Computed values

Gd3Ni3Zn (Cmcm) | PBE+U | volume per atom 20 Å^3/atom
2H-tungsten diselenide | LDA (remark: without LO-TO splitting) | ω_max(Γ) 310 1/cm [experiment: highest zone-centre phonon = 310 cm⁻¹ (resonant Raman scattering)]
ordered Na0.75Rb0.25F (#74), Imma order with 50% unlike pairs | MS2 (remark: doubtful: it includes the strain energy of another functional's geometry) | relative energy E_rel (reference: Cmmm ordering) 69.05 meV per atom
AlPO4 (aluminum phosphate) (#4) | PBEsol | energy relative to the P3221 phase -0.61 meV per atom
Li2MnTi3O8 (#166) | PBE+U | a-axis length 5.969 Å | lattice parameter c 15.31 Å
3R-molybdenum diselenide, +1.5% biaxial strain in the (0001) plane | rev-vdW-DF2 (remark: doubtful) | electron band mass 0.77 m_e [experiment: MoSe2 (1H monolayer, P63/mmc): electron mass = 0.8 m_e (monolayer, temperature dependence of Shubnikov-de Haas oscillation amplitude)]
ordered NiGe0.5Si0.5 (#31), +2% biaxial strain in the (001) plane, other dimensions held | PBEsol | average DOS within approximately ±0.2 eV of the Fermi level 0.288 states/eV per atom | mean in-plane normal stress in the tension-positive convention 7.144 GPa
InCrBr3 (#14), -0.5% biaxial strain in the (001) plane | rev-vdW-DF2 | largest single-site spin moment (m_max) 3.642 μB | E(ε) − E(0) 0.136 meV per atom | mean in-plane normal stress in the tension-positive convention -0.120 GPa
V2Se5 (#65) | PBE | E_f -0.3 eV atom⁻¹
MnMgCl2Br2 (#12) | LDA | net spin moment 0.8 μB/atom
C15 CaRh2, at 10 GPa | PBE | volume per atom 17 Å^3/atom
CrCo3Si4 (#146) | PBEsol | a-axis length 6.267 Å | lattice parameter c 7.729 Å | ρ_calc 6.464 g/cc | mean distance to the closest neighbouring atom 2.284 Å
Hf4Cr2BN (#164) | PBE | net spin moment 0.5 μB/atom
PbZnSe2 (#166) | PBEsol | second-order elastic constant C33 104.4 GPa | second-order elastic constant C44 29.71 GPa | Poisson's ratio (Voigt–Reuss–Hill average) 0.342 | polycrystalline longitudinal sound velocity 3.547 km s⁻¹ | transverse elastic wave velocity in the polycrystal 1.740 km s⁻¹ | Debye temperature from elastic constants 204.7 K
GeSe (germanium selenide), nanosheet, -0.5% biaxial strain in its plane | PBE+D3 (remark: doubtful) | electron affinity 3.0 eV
Cu2Cd2N (#123), at 3 GPa | AM05 | computed electronic band gap 0.0 eV
YTiGe (P4/nmm) | r2SCAN (remark: doubtful: it includes the strain energy of another functional's geometry) | E_f -0.8 eV atom⁻¹
Si2N2O (disilicon dinitride oxide) (#36) | HSE06@PBE | computed smallest valence-to-conduction band gap at the same k-point 6.470 eV
NbMoCo10 (R-3) | PW91 (remark: doubtful: it includes the strain energy of another functional's geometry) | E_f 0.0 eV atom⁻¹
SrSc2ZrO6 (#155) | MACE-MPA-0 (machine-learned potential) | lowest optical phonon frequency at Γ (imaginary shown as negative) -251.9 1/cm
MnPC (#25) | PBEsol | average DOS within approximately ±0.2 eV of the Fermi level 0.535 states/eV per atom | spin polarization near EF -39.07 % | largest single-site spin moment (m_max) 3.093 μB
rock-salt barium selenide (#225), at 1 GPa | PET-MAD-S 1.6+D3(BJ) (machine-learned potential) | volume per atom 35 Å^3/atom [experiment: BaSe (Fm-3m) at ambient pressure: volume = 35.94 Å³/atom (diffraction)]
MgNbMo2 (#10) | PET-MAD-S 1.6 (machine-learned potential) | Hill shear modulus 68.89 GPa | modulus of elasticity (Hill average) 181.6 GPa | Poisson's ratio (Voigt–Reuss–Hill average) 0.318 | polycrystalline longitudinal sound velocity 5.809 km s⁻¹ | transverse elastic wave velocity in the polycrystal 2.999 km s⁻¹ | Debye temperature from elastic constants 390.7 K
ordered Y3Ta0.5Nb0.5O7 (#12), +1.5% biaxial strain in the (010) plane | PBE | mh* (harmonic average over directions) 1.730 m_e | E(ε) − E(0) 5.496 meV per atom | mean in-plane normal stress in the tension-positive convention 4.521 GPa